At the LAK level, AgPt [P4/mmm] shows a volume of 18 Å³ per atom. When TaNi3 (I4/mmm) is measured, the volume is 12.26 Å³/atom (diffraction). According to PET-OMat-S (machine-learned potential), D022 TaNi3 has a volume of 12 Å³ per atom. At the vdW-DF2 level, Mo3Ag [Pm-3m] shows a volume of 17 Å³ per atom. As measured, Sb (R-3m) has a volume of 29.96 Å³/atom (4 K, diffraction). At the DFT-PBEsol level, rhombohedral antimony [R-3m] shows a volume of 30 Å³ per atom. In experiments on BN (F-43m) at ambient pressure, the volume is 5.91 Å³/atom (diffraction). At the r²SCAN+D3(BJ) level, BN (boron nitride) [F-43m] (at p = 4 GPa) shows a volume of 6 Å³ per atom. When MgB2 (P6/mmm) is measured, the volume is 9.68 Å³/atom (diffraction). According to DFT-r2SCAN, AlB2-type MgB2 [P6/mmm] has a volume of 10 Å³ per atom. Experimentally, PbS (Fm-3m) has a volume of 25.91 Å³/atom (150 K, diffraction). According to PET-MAD-S 1.6 (machine-learned potential), PbS (lead(II) sulfide) [P4_2/mmc] has a volume of 33 Å³ per atom. Experiment gives unstrained AlN (P63mc) a volume of 10.43 Å³/atom (diffraction). At the PBE+D3 level, AlN (aluminum nitride) (uniaxial strain ∥ [11-20]: -0.75%) shows a volume of 10 Å³ per atom. Experiment gives Zr (Im-3m) a volume of 23.72 Å³/atom (diffraction). At the optB86b-vdW level, fcc zirconium shows a volume of 23 Å³ per atom. According to PBEsol+D3(BJ), KAlSi [F-43m] has a volume of 23 Å³ per atom. According to PET-MAD-S 1.6 (machine-learned potential), KYTe2 [R-3m] has a volume of 36 Å³ per atom. When NaBr (Fm-3m) at ambient pressure is measured, the volume is 26.65 Å³/atom (305 K, diffraction). According to PBEsol+D3(BJ), rock-salt sodium bromide [Fm-3m] (at p = 2 GPa) has a volume of 23 Å³ per atom. When unstrained Re (P63/mmc) is measured, the volume is 14.71 Å³/atom (diffraction). At the PET-OMAD-S (machine-learned potential) level, hexagonal close-packed rhenium (+1.2% (0001) biaxial strain) shows a volume of 15 Å³ per atom. At the DFT-r2SCAN level, InB2N2P [P3m1] shows a volume of 11 Å³ per atom. As measured, SiO2 (P41212) at ambient pressure has a volume of 14.40 Å³/atom (338 K, diffraction). According to LAK, alpha-cristobalite silicon dioxide [P4_12_12] (at p = 3 GPa) has a volume of 12 Å³ per atom. At the MEAM (force field) level, B19 MoPt (+2.25% (010) biaxial strain) shows a volume of 15 Å³ per atom. According to DFT-r2SCAN, HfZrCAs [P3m1] has a volume of 16 Å³ per atom. At the DFT-PBEsol level, γ-titanium aluminide [P4/mmm] shows a volume of 16 Å³ per atom. In experiments on unstrained GaAs (F-43m), the volume is 22.59 Å³/atom (diffraction). At the Tersoff (force field) level, GaAs (gallium(III) arsenide) (+1.5% (001) biaxial strain) shows a volume of 23 Å³ per atom. According to WC, TiPt2Al [P4mm] has a volume of 16 Å³ per atom. According to SevenNet-0+D3(BJ) (machine-learned potential), CdCSe3 [R-3c] has a volume of 23 Å³ per atom. Measurements on unstrained RuO2 (P42/mnm) find a volume of 10.45 Å³/atom (diffraction). At the DFT-PBEsol level, RuO2 (ruthenium(IV) oxide) [P4_2/mnm] (uniaxial strain ∥ [001]: +0.5%) shows a volume of 10 Å³ per atom. In the lab, AgAl (R-3m) shows a volume of 17.18 Å³/atom (diffraction). According to PET-OMat-S (machine-learned potential), AgAl [P3m1] has a volume of 17 Å³ per atom. When Rb2NaRhF6 (Fm-3m) is measured, the volume is 15.31 Å³/atom (diffraction). According to DFT-PBEsol, Rb2NaRhF6 [Fm-3m] has a volume of 15 Å³ per atom.